Calculated properties

According to PBE+D3(BJ), bismuth(III) telluride (Bi2Te3) (No. 166) (with +1% equibiaxial strain applied parallel to (0001)) has a unit-cell edge length a of 4.427 angstrom and a c of 29.83 angstrom. As measured, unstrained Bi2Te3 (rhombohedral, R-3m) has a = 4.38, c = 30.5 Å.
According to HSE06@PBE, an In2Al2PAs3(010) slab (No. 8) (10.2 Å thick film) has an IP of 5.51 eV.
At the vdW-DF-cx level, cadmium antimonide (CdSb) (No. 61) shows a volume per atom of 29.1 A^3/atom. Measurements on it find a volume of 28.46 Å³/atom (diffraction).
According to HSE06@PBE, PbSnSSe (No. 160) has a calculated band gap of 0.15 eV.